First-principles data

formula  symmetry  system  method  remark  result  measured
Mn  Im-3m  -  r²SCAN  -  bulk modulus 80 GPa  Mn (I-43m): bulk modulus 131 GPa (powder, X-ray diffraction in a diamond anvil cell to 42 GPa)
PbHgO2  R-3m  -  vdW-DF-cx  -  volume 20.5 Å³ per atom  -
KCu4Se2  R-3m  (10-17) surface  r²SCAN  -  work function 3.77 eV  -
trigonal InGeS₃  P-31m, #162  -  r²SCAN+rVV10  -  bulk modulus 35 GPa  -
monoclinic TbAs₃Te₆  P2₁/m, #11  -  HSE06  4f levels left out  calculated least direct gap 0.57 eV  -
RhCd2  P4/mmm  -  r²SCAN+rVV10, for its lowest face  -  surface energy 1.32 J/m²; work function 4.31 eV  -
hexagonal TlMo₃S₃  P6₃/m, #176  neutral sulfur monovacancy, S-rich growth conditions  r²SCAN  -  defect formation energy 3.50 eV  -
orthorhombic CsYF₄  Cmcm, #63  -  an optimally tuned hybrid (PBE-based)  -  tuned share of exact exchange at short range 43.6 %; spread of the Wannier function that it's tuned on 0.64 Å²  -
In2MoO6  P42/mnm  (101) surface  r²SCAN  -  surface energy 0.88 J/m²  -
iseite (Mn₂Mo₃O₈)  -  -  r²SCAN+U  -  net moment 0.00 μB per atom  -
SrMg6Si2  P4/mmm  (112) surface  RPBE  -  adsorption energy of H by RPBE -0.29 eV  -
rhombohedral As₁₄Te₁₃S₈  R-3, #148  -  r²SCAN+rVV10  -  energy of formation -0.03 eV per atom  -
tetragonal Mg₅Ag₃  I4/mcm, #140  neutral magnesium monovacancy  r²SCAN  -  change of the net moment by a vacancy 0.00 μB  -
Zr2N2S  P63/mmc  (10-10) surface  r²SCAN  -  surface energy 1.25 J/m²  -
TaW2  Fmmm  (010) surface  r²SCAN  -  surface energy 3.21 J/m²  -
Sc2VC2  C2/c  -  r²SCAN  -  net moment 0.00 μB per atom  -